[PBE] Ga₂InN₃ (space group P3̄m1): atomic volume = 11 Å^3/atom
[LDA] FeMgO₂ (space group Pmmm), +1% biaxial strain in (001), no Poisson relaxation (remark: doubtful): electronic density of states near the Fermi level (within about 0.4 eV) = 0.702 states/eV per atom
[PBEsol] BiSbSe3, sheet, +2.4% biaxial strain in its plane: ionisation energy = 5.8 eV
[PET-MAD-S 1.6 (machine-learned potential)] Al₄BaSi₃ (space group P4/mmm): atomic volume = 21 Å^3/atom
[WC] cubic perovskite GeI₃K: atomic volume = 40 Å^3/atom
[optB86b-vdW] beta-Co: K0 = 227 GPa [measured: bulk modulus 187 GPa (fcc)]
[PBE] Co₇Ge₆Hf₄ (space group Im3̄m), (001) plane strained biaxially by -3%: electronic density of states near the Fermi level (within about 0.4 eV) = 0.463 states/eV per atom, strain energy = 27.81 meV/atom, ⟨σ∥⟩ (tension positive) = -10.88 GPa
[PBE+D3(BJ)] CdI2-type I₂Mg, +3.38% [11̄00]/[112̄0] shear strain: static dielectric constant = 8
[PBE] Ag5LiF6 (space group P-3m1), -1% biaxial strain in the (0001) plane: theoretical energy band gap = 0.0 eV
[MACE-MPA-0 (machine-learned potential)] Al₅O₈Zn (space group F4̄3m): longitudinal sound velocity vl (polycrystalline) = 9.094 km s⁻¹, vt (polycrystal) = 4.932 km s⁻¹, Debye temperature from elastic constants = 773.4 K
[MS2] Bi₅SbSeTe₈, two-dimensional structure, biaxial strain ε∥ = -1%: electron affinity χ = 4.3 eV
[HSE03] GeMg₂O₄Zn (space group R3m): theoretical Eg (direct) = 3.016 eV
[PBEsol] CLuN (space group C2/m): atomic volume = 13 Å^3/atom
[PBE+D3(BJ)] ordered In₀.₆₂₅Ga₀.₃₇₅Se₀.₇₅S₀.₂₅ (space group P3m1), uniaxially strained by -0.8% along [0001]: atomic volume = 27 Å^3/atom
[PBE] C₂TaW (space group P3m1): Fermi-level density of states = 0.597 states/eV per atom, average Fermi velocity = 3.713 10⁵ m/s
[PET-OMAD-S (machine-learned potential)] BiLi₆P (space group P6̄m2), (0001) plane strained biaxially by +0.75%: lowest zone-centre optic mode frequency (negative when imaginary) = 75.85 cm-1
[spline MEAM (force field)] Ti (space group Fm-3m): atomic volume = 18 Å^3/atom [measured: Ti (P63/mmc): volume 17.66 Å³/atom (diffraction)]
[PET-OMat-S (machine-learned potential)] Se₄Y₂Zn (space group Fd3̄m): ΔHf = -1.5 eV atom⁻¹
[SevenNet-0 (machine-learned potential)] BaNi4PbSi2 (space group P-6m2) (remark: without LO-TO splitting): highest-frequency Γ mode without LO–TO splitting = 333 cm-1
[PBEsol] Cs2CdSnBr2Cl4 (space group I4/mmm): atomic volume = 32 Å^3/atom
[PBEsol] ordered HfSn₀.₅Si₀.₅O₄ (space group Imm2): hole conductivity effective mass (directional harmonic mean) = 1.857 m_0
[MACE-MPA-0 (machine-learned potential)] κ-AlCFe₃ (space group Pm3̄m): K0 = 215 GPa
[PBEsol] ordered Mg₀.₃₇₅Cd₀.₁₂₅Zn₀.₅O (space group Pm) (remark: doubtful: the differences between the cells may be largely numerical noise or rounding): electron band mass = 0.21 m_0
[PBEsol] TaSn4S10 (space group P-3m1): electronic density of states near the Fermi level (within about 0.4 eV) = 0.164 states/eV per atom